## TiAu₂ [#139]
LDA results
magnetic moment: 0.00 μB/atom

## YMgRh₂Ge₂ [#164]
r²SCAN+SOC results
density of states within about 0.2 eV of the Fermi level: 0.407 states/eV per atom

## Co₃NiMn₄ [#229]
HSEsol results
density of states within about 0.2 eV of the Fermi level: 0.544 states/eV per atom
spin polarisation near the Fermi level: -68.31 %
largest spin moment on one atom: 3.664 μB

## Ru₂Al₃ [#164]
PBEsol results
remark: without LO-TO splitting
highest zone-center phonon: 372 cm-1

## HfZr₂ [#191], -0.5% (0001) biaxial strain
HSE03 results
computed band gap: 0.00 eV
measured: unstrained HfZr2 (phase not stated): band gap 0 eV (a metal, no gap)

## Hf₂CS [#166]
PBEsol results
Poisson's ratio (Hill average): 0.251
longitudinal speed of sound in a polycrystal: 5.300 km/s
transverse speed of sound in a polycrystal: 3.058 km/s
elastic Debye temperature: 412.9 K

## RbCrF₆ [#148], -3.6% (0001) biaxial strain
HSE06 results
largest spin moment on one atom: 0.899 μB
energy relative to the unstrained cell: 4.287 meV/atom
mean in-plane stress, positive in tension: -1.147 GPa

## SnGe₉ [#160]
HSE06 results
formation energy: 0.03 eV/atom

## Lu₂N [#164]
r²SCAN+rVV10 results
formation energy: -1.31 eV/atom

## Na₂InAsIBr₅ [#1]
r²SCAN results
hole mass (harmonic mean over directions): 0.341 m_e

## NbPtSi [#186], in the unit cell of HfPtSi
HSE06 results
density of states within about 0.2 eV of the Fermi level: 0.793 states/eV per atom

## SnZn3Se2Te2 [Amm2]
LDA results
remark: doubtful
mean electronic relative permittivity: 11.66
long-wavelength refractive index (mean over directions): 3.415

## Hf₂TiMoN₄ [#10]
r²SCAN results
computed band gap: 0.00 eV

## RbCsPb2As2 [C2/m]
SevenNet-l3i5 (machine-learned potential) results
bulk modulus: 21 GPa

## MgCeCo₂P₂ [#164]
PBEsol results
bulk modulus: 140 GPa

## SrAg₂Au₂ [#139]
WC results
formation energy: -0.34 eV/atom

## InAl₂ [#139]
PBEsol results
bulk modulus: 61 GPa

## Rb₂NaInI₄ [#10]
PET-OMat-S (machine-learned potential) results
remark: without LO-TO splitting
highest zone-center phonon: 103 cm-1

## Sc₂HfWO [#123]
CHGNet 0.3.0 (machine-learned potential) results
elastic constant C44: 37.22 GPa
Poisson's ratio (Hill average): 0.400
longitudinal speed of sound in a polycrystal: 4.133 km/s
transverse speed of sound in a polycrystal: 1.685 km/s
elastic Debye temperature: 219.8 K

## ZnCd₄Se₅ [#160]
PBEsol results
elastic constant C13: 38.04 GPa
elastic constant C33: 90.41 GPa
elastic constant C44: 14.58 GPa
Poisson's ratio (Hill average): 0.358
longitudinal speed of sound in a polycrystal: 3.682 km/s
transverse speed of sound in a polycrystal: 1.733 km/s

## Mn₃FeNi₂ [#123], +3% (110) biaxial strain
SevenNet-l3i5 (machine-learned potential) results
volume: 11.9 Å³/atom

## NiAs-type baria [#194]
PBEsol results
lowest optical phonon at the zone centre (negative if imaginary): 81.78 cm⁻¹
mean lattice thermal conductivity at 300 K: 4.235 W/(m K)
lattice thermal conductivity across the c axis at 300 K: 3.931 W/(m K)
lattice thermal conductivity along the c axis at 300 K: 4.843 W/(m K)
mean lattice thermal conductivity at 300 K with a single isotope of each element: 4.244 W/(m K)
measured: BaO (Fm-3m): thermal conductivity 2.3 W/(m K) (300 K), thermal conductivity 3 W/(m K) (ceramic, 298 K)

## RbK₃Na₂As₂ [#156], uniaxial strain ∥ [11-20]: -3%, transverse dimensions constant
PET-OMat-S (machine-learned potential) results
remark: without LO-TO splitting
highest zone-center phonon: 171 cm-1

## L21 CrCo₂Al, +1% (001) biaxial strain
HSE06 results
remark: without LO-TO splitting
highest zone-center phonon: 352 cm-1

## Pd₃B₂ [#167]
PBEsol+SOC results
density of states within about 0.2 eV of the Fermi level: 0.170 states/eV per atom

## Li₄Sr₃SnPbN₆ [#8]
LDA results
remark: doubtful: it includes the strain energy of another functional's geometry
formation energy: -0.53 eV/atom

## Sr2GeSiN4 [I-4]
r²SCAN+D3(BJ) results
formation energy: -1.09 eV/atom

## Sn2GeSi [Pmm2], +1.5% biaxial strain in the (001) plane
WC results
density of states within about 0.2 eV of the Fermi level: 0.078 states/eV per atom

## LuScZnIn [I4/mmm], -3% biaxial strain in the (110) plane
PET-MAD-S 1.6 (machine-learned potential) results
volume: 21.1 Å³/atom

## La₄N₃ [#139]
HSE06 results
formation energy: -1.16 eV/atom

## Zn2SSe [P-4m2], +1.6% biaxial strain in the (001) plane
PBEsol results
computed band gap: 1.52 eV

## CdHgZnTe₃ [#25]
r²SCAN results
remark: without LO-TO splitting
highest zone-center phonon: 179 cm-1